Calculated properties

Formula, Space group, Case, Functional, Remark, Result, experiment
NbSe2, P-6m2, "Si substituting for Se (site 4 of 4), 1 in 24", r2SCAN+D3(BJ), -, electronic density of states near the Fermi level (within about 0.4 eV) 0.701 states/eV per atom, -
AgNaF4, "I4/mcm, No. 140", "neutral oxygen at an interstitial site, cell size N_atoms = 24", DD-PBE0, -, calculated occupied-unoccupied gap 4.755 eV, -
Cu2Ni5Cr, "I4/mmm, No. 139", -, r2SCAN meta-GGA, -, unit-cell edge length a 3.536 Å; c-axis lattice parameter 14.00 Å, -
CaPdGa2Ge, I4mm, -, HSE06 hybrid DFT, -, electronic density of states near the Fermi level (within about 0.4 eV) 0.248 states/eV per atom, -
rock-salt HfN, Fm-3m, "Au substituting for Hf, 1 in 27", r2SCAN meta-GGA, -, substitution energy E_sub 5.96 eV, -
RuRh2Pt, I-4m2, "(100) surface, 7.6 Å film", r2SCAN meta-GGA, -, average nearest-neighbour interatomic distance 2.613 Å; slab thickness between the outermost nuclei 5.675 Å; min. internuclear distance 2.579 Å, -
CuLaBaS3, "P21/m, No. 11", -, r2SCAN meta-GGA, -, electron effective mass 0.60 m0, -
Si2CSn, "Fmm2, No. 42", "(100) facet, 9.2 Å thick layer", HISS, -, calculated Eg (direct) 1.387 eV, -
InAl2P3, Cc, -, r2SCAN meta-GGA, -, shear sound speed (polycrystalline) 3.732 km/s; elastic Debye temperature θD 440.9 K, -
ordered Hg0.5Zn0.5S, "Pmc21, No. 26", "(010) facet, 6.9 Å thick layer", HSEsol, -, E_vac − E_VBM 6.34 eV, -
BiO2, "P-1, No. 2", "scandium incorporated on the bismuth sublattice (6-fold site), on 1 of 12 sublattice sites", HSE06 hybrid DFT, doubtful: this method may have relaxed the cell to another structure than the given one, calculated largest energy gap near the Fermi level 1.402 eV; calculated occupied-unoccupied gap 0.193 eV, undoped BiO2 (C2/c): optical gap = 2.0 eV (at an unstated temperature)
Al2Cu4Rh4Nb5Ti, "Fmm2, No. 42", -, DFT-LDA, doubtful: it includes the strain energy of another functional's geometry, mixing enthalpy with respect to Pmm2 Ti3Rh2Cu2Al and Pmm2 Nb3Rh2Cu2Al -3.601 meV atom⁻¹, -